Computed values

1. MgCd2Zn3S6 in P3m1, +2% biaxial strain in the (11-20) plane: DFT-r2SCAN m_e* 0.20 m0
2. cadmium mercury zinc telluride Cd2Hg2ZnTe5 in I-4m2, no. 119: DFT-r2SCAN formation energy per atom -0.4 eV/atom
3. intermetallic VCu2 in Immm, no. 71: DFT-PBEsol average DOS within approximately ±0.2 eV of the Fermi level 0.692 states/eV per atom, Fermi velocity averaged over the Fermi surface 2.702 10⁵ m/s, shear modulus (VRH average) 49.92 GPa, isotropic Young's modulus in the Voigt–Reuss–Hill (VRH) scheme 137.5 GPa, ν_H 0.377, isotropic aggregate V_P 5.509 km s⁻¹
4. Co4 Ge1 Mn2 Si1 in P4/mmm, no. 123, +2% (001) biaxial strain: PBEsol+DMFT maximum PM-phase persistent d-shell moment 3.428 μB, instantaneous d-shell moment (maximum over sites) 3.602 μB
5. intermetallic FeRhPdMn in I-4m2, no. 119: PBEsol+DMFT maximum PM-phase persistent d-shell moment 3.645 μB, instantaneous d-shell moment (maximum over sites) 3.799 μB
6. AuSO4 (gold(II) sulfate) in I-4, no. 82: r²SCAN+SOC (remark: doubtful: a missing or small moment may come from starting with too little spin, or none) average DOS within approximately ±0.2 eV of the Fermi level 0.696 states/eV per atom
7. Ba2RuFeS6 in Fm-3m: DFT-r2SCAN magnetic moment per atom 0.8 μB per atom
8. Ba1 Ca1 Fe1 O6 Sr1 in F-43m, no. 216: SCAN average DOS within approximately ±0.2 eV of the Fermi level 0.364 states/eV per atom, DOS spin polarization near E_F -99.95 %, highest spin magnetic moment among all atomic sites 2.321 μB
9. intermetallic CrRu2ZnGa in Pmmn, no. 59: DFT-PBEsol formation energy per atom -0.1 eV/atom
10. barium tantalum oxide Ba2TaO4 in I4/mmm, no. 139, +0.8% uniaxial strain parallel to [001]: DFT-r2SCAN average lateral strain -0.171 %
11. Ge1 Se1 Ti1 in P4/nmm, no. 129, -0.5% uniaxial strain parallel to [100]: DFT-r2SCAN E_strained − E_unstrained 0.287 meV atom⁻¹, tension-positive uniaxial stress -0.969 GPa
12. NaBiS2 (sodium bismuth sulfide) in R3m, no. 160, ordered, space group R3m, 55% unlike pairs: DFT-r2SCAN E_rel (reference: R3m ordering, 40% unlike pairs) 20.75 meV atom⁻¹
13. intermetallic Ru2RhAl4 in R-3m, no. 166: PET-OMat-S (machine-learned potential) elastic modulus C44 24.18 GPa, ν_H 0.363, isotropic aggregate V_P 5.835 km s⁻¹, polycrystalline shear wave velocity 2.704 km s⁻¹, elastic-constant Debye temperature T_D 367.7 K
14. La2 Mg1 O6 Si1 in R-3, no. 148, (0001)-plane biaxial strain: -3.6%, cell clamped out of plane: SCAN calculated band gap E_g 4.3 eV
15. chromium indium telluride CrInTe4 in P2/m, no. 10: DFT-PBEsol min. Te–1NN distance 2.628 Å, largest Te–ligand distance in the first coordination shell 3.084 Å
16. Ca2 F2 Te1 in P-3m1, no. 164: DFT (LDA) atomic volume 20 Å³ per atom
17. C6H18BGaO in P21/c, at 2 GPa: PET-OMAD-S+D3(BJ) (machine-learned potential) atomic volume 7 Å³ per atom; vs measured: C6H18BGaO (P21/c) at ambient pressure: volume = 9.26 Å³/atom (190 K, diffraction)
18. intermetallic Cr2WCo5 in Cmmm, no. 65: DFT-PBEsol magnetic moment per atom 0.0 μB per atom
19. ordered Zr0.5Ti2.5S4 in Cmmm, no. 65: DFT-r2SCAN average DOS within approximately ±0.4 eV of the Fermi level 0.717 states/eV per atom
20. C3 Si2 Zr5 in R-3m, no. 166, lattice parameters set to Zr5Ga2C3 values: PET-MAD-S 1.6 (machine-learned potential) elastic modulus C44 107.9 GPa, ν_H 0.209, isotropic aggregate V_P 6.848 km s⁻¹, polycrystalline shear wave velocity 4.155 km s⁻¹, elastic-constant Debye temperature T_D 539.7 K
21. Ag1 Cl1 O2 Sr2 in R-3m, no. 166: DFT-PBEsol shear modulus (VRH average) 18.46 GPa, isotropic Young's modulus in the Voigt–Reuss–Hill (VRH) scheme 49.81 GPa, elastic modulus C11 85.34 GPa, elastic modulus C12 45.30 GPa, elastic modulus C13 36.87 GPa
22. thallium nickel hydride Tl2NiH4 in I4/mmm, no. 139: PET-OMat-S (machine-learned potential) lowest zone-center optical phonon frequency (negative if imaginary) -65.90 1/cm
23. intermetallic RuNi5Cu2 in P-6m2, no. 187: AM05 magnetic moment per atom 0.4 μB per atom
24. iridium silicide Ir8Si in I4/mmm, no. 139, lattice parameters set to Ni8Si values: optB88-vdW average DOS within approximately ±0.2 eV of the Fermi level 0.752 states/eV per atom
25. Sn2SeTe in P4/mmm, on the lattice of Ge2SeTe: LDA (VWN) average DOS within approximately ±0.2 eV of the Fermi level 0.140 states/eV per atom
26. intermetallic ZrV6Mn2 in C2/m, no. 12: PET-OMat-S (machine-learned potential) (remark: without LO-TO splitting) highest-frequency Γ mode without LO–TO splitting 296 1/cm
27. La3Zn2N3P2 in I4/mmm: DFT-r2SCAN atomic volume 17 Å³ per atom
28. Ca4 O8 Si1 Ti1 in Cmmm, no. 65: r²SCAN+rVV10 (remark: doubtful: it includes the strain energy of another functional's geometry) formation energy per atom -3.4 eV/atom
29. intermetallic Co4Pd in I4/mmm, no. 139, +1.5% (100) biaxial strain: DFT-PBEsol lattice constant c 17.52 Å, volumetric mass density 9.799 g/cc, mean nearest-neighbour (NN) spacing 2.452 Å, min. Co–1NN distance 2.429 Å, largest Co–ligand distance in the first coordination shell 2.653 Å, ε_⊥ (normal to the (100) plane) -1.075 %
30. intermetallic NbNi4Al in F-43m, no. 216: DFT (LDA) atomic volume 12 Å³ per atom
31. hafnium aluminum oxide Hf6Al2O in P-3m1, no. 164, lattice parameters set to Ti6Al2O values: DFT-PBEsol calculated band gap E_g 0.0 eV
32. rubidium silver ruthenium fluoride Rb2AgRuF6 in Fm-3m, no. 225, lattice parameters set to Rb2KRuF6 values: DFT-r2SCAN magnetic moment per atom 0.1 μB per atom